Simulation summary

Calculations on a film with its surfaces parallel to the (10-10) planes of Mg2ZnO3 (t_film ≈ 10 Å, surface ∥ parent {211}_cubic, outermost Mg → Ca) with DFT-PBEsol yield an electron affinity (EA) of 2.25 eV.
With DFT-PBE, we obtain for neutral copper in an interstitial position (Cu_i) in In2AlAs3 [Cm] (30-atom host supercell) a calculated electronic gap between occupied and empty levels of 0.000 eV.
With DFT-PBE, we obtain for the (001) facet of nickel (Ni) (3.5-Å-thick slab) an E_vac − EF of 5.03 eV. When the (001) surface of Ni (Fm-3m) is measured, the work function is 5.22 eV ((001) face).
With DFT-PBEsol, we obtain for the SiSn (010) surface [Cm] (slab thickness 8.4 Å, H-passivated) a valence band maximum below the vacuum level of 4.55 eV.
Calculations on the WC-type niobium nitride (11-20) surface (8.8-Å-thick slab) with DFT-PBE yield a specific surface energy of 2.86 J m-2.
With DFT-r2SCAN, we obtain for the (100) surface of Hf3Ge2 [P4/mbm] (3.5 Å film) an E_vac − EF of 3.94 eV.
With DFT-PBEsol, we obtain for CsRbK2Nb4O12 [I4/mmm] a V/N of 13.0 Å^3/atom.
Calculations on the HfTiN (010) surface [Cmmm] (3.7-Å-thick slab) with AM05 yield a N(E) within ~0.2 eV of EF of 0.972 states/eV per atom.
Calculations on gallium on the zinc site (Ga_Zn) in ZIS (ZnIn2S4) [P63mc] (on 1 of 6 sublattice sites) with PBE+D3(BJ) yield a calculated electronic gap between occupied and empty levels of 0.000 eV.
Calculations on a neutral missing carbon atom (v_C) in Si3CGe2 [I-4m2] (vs. pure elements, 30 atoms/cell) with DFT-PBEsol yield a defect formation energy of -0.57 eV.
With DFT-PBEsol, we obtain for B2 GdAg [Pm-3m] a V/N of 23.5 Å^3/atom. Experimentally, it has a volume of 24.51 Å³/atom (diffraction).
With DFT-PBE, we obtain for a neutral missing nitrogen atom (v_N) (site 4 of 8) in Ge3Si3N8 [Pm] (28-atom host supercell) (remark: doubtful) a net spin magnetic moment per cell of 0.126 Bohr magnetons and a maximum local spin moment of 0.032 Bohr magnetons.
Calculations on the TiGeO4 (100) surface [Cmmm] (9.6-Å-thick slab) with DFT-HSE06 yield an electron affinity (EA) of 5.95 eV.
Calculations on the (110) facet of orthorhombic tridymite (silica) [C2221] (4.4-Å-thick slab) with SevenNet-0+D3(BJ) (machine-learned potential) yield a specific surface energy of 0.66 J m-2. Experimentally, SiO2 (phase not stated) has a mean surface energy of 0.287 J/m².
With DFT (LDA), we obtain for TiSTe [P3m1] (remark: doubtful) a N(E) within ~0.2 eV of EF of 0.400 states/eV per atom.
Calculations on the (11-20) surface of PbCdSeTe [R3m] (4.4 Å film) with DFT-PBE yield an average nearest-neighbor distance of 2.705 Å, a z_max − z_min of the slab's atomic positions of 2.780 Å and a closest atom–atom distance of 2.600 Å.
Calculations on a film with its surfaces parallel to the (100) planes of LaFeSi (thickness ≈ 8 Å, indices referred to the ordered cell, Y substituted for the outermost La) with optB88-vdW yield a calculated electronic band gap of 0.00 eV.
Calculations on As substituting for S (site 4 of 4) in HfSnS4 [P3m1] (25% As) with rev-vdW-DF2 yield a lattice parameter along the a axis of 3.603 Å, a lattice parameter c of 12.36 Å, a doped-site bond distance d_avg, averaged over the 3 nearest neighbours of 2.816 Å and a volume change per atom of 1.941 %.
With HSE06@PBE, we obtain for La substituting for Ba in orthorhombic BaCl2 [Pnma] (12.5% La) a calculated largest eigenvalue gap in the neighborhood of the Fermi level of 5.236 eV, a calculated electronic gap between occupied and empty levels of 0.633 eV, a net spin magnetic moment per cell of 0.997 Bohr magnetons and a maximum local spin moment of 0.236 Bohr magnetons.
With DFT-r2SCAN, we obtain for neutral lanthanum on the yttrium site (La_Y) in LaYB4C4 [P4/m] (40-atom host supercell) a N(E) within ~0.4 eV of EF of 0.177 states/eV per atom.
With DFT-PBEsol, we obtain for the TaNb2CN2 (001) surface [Immm] (4.7-Å-thick slab) an average nearest-neighbor distance of 2.132 Å, a z_max − z_min of the slab's atomic positions of 3.013 Å and a closest atom–atom distance of 2.095 Å.
With PET-OMat-S (machine-learned potential), we obtain for RhCu2Ag [P2/m] a G_Hill of 47.94 GPa, a Hill Young's modulus EH of 129.6 GPa, a highest phonon frequency at q = 0 for the cell used in the calculation of 241.8 cm⁻¹, a mixing enthalpy with respect to Cmmm RhCu3 and Cmmm RhAg3 of 80.16 meV per atom, a νH of 0.352 and a polycrystalline P-wave velocity of 4.574 km s⁻¹.
With DFT-r2SCAN, we obtain for Cu8SbAs3 [Amm2] a N(E) within ~0.4 eV of EF of 0.304 states/eV per atom.
With r2SCAN+D3(BJ), we obtain for In3Al2PAs4 [Cm] a calculated largest eigenvalue gap in the neighborhood of the Fermi level of 0.980 eV and a calculated electronic gap between occupied and empty levels of 0.980 eV.
With DFT-PBEsol, we obtain for tantalum diarsenide (TaAs2) [C2/m] a lattice parameter along the a axis of 9.345 Å, a b of 3.373 Å, a lattice parameter c of 7.753 Å, a density ρ of 10.35 g/cc, an average nearest-neighbor distance of 2.595 Å and a lattice angle β of the conventional cell of 119.7 °. Experiment gives TaAs2 (C2/m) a = 9.329, b = 3.385, c = 7.753 Å (powder XRD, on the paper's own axes) and a density of 10.34 g/cm³ (NbAs2 type, X-ray density, X-ray diffraction).
With DFT-PBE, we obtain for Li2AlInSe4 [I-4] a directionally averaged hole effective mass (harmonic mean) of 0.543 m_e, a G_Hill of 16.13 GPa, a Hill Young's modulus EH of 41.73 GPa, a highest phonon frequency at q = 0 for the cell used in the calculation of 355.2 cm⁻¹, a νH of 0.294 and a polycrystalline P-wave velocity of 3.792 km s⁻¹.
With rev-vdW-DF2, we obtain for a nanosheet of CdI2-type tin diselenide (4 layers thick) a valence band maximum below the vacuum level of 6.04 eV.
With DFT-PBE, we obtain for the CoPdNi (100) surface [I4mm] (3.9-Å-thick slab) an E_vac − EF of 4.48 eV.
With DFT-r2SCAN, we obtain for ScInN2 [Pmmn] a lattice parameter along the a axis of 3.260 Å, a b of 4.597 Å and a lattice parameter c of 6.448 Å.
With revPBE, we obtain for a neutral missing gallium atom (v_Ga) (next to 3 P and 1 Sb) in Ga3PAsSb [P3m1] (24-atom host supercell) a N(E) within ~0.4 eV of EF of 0.131 states/eV per atom.
With DFT-PBEsol, we obtain for the anatase iridium oxide (110) surface (8.2-Å-thick slab) an E_vac − EF of 6.16 eV.
Calculations on C54 TiGe2 [Fddd] with DFT-r2SCAN yield a heat of formation of -0.40 eV per atom.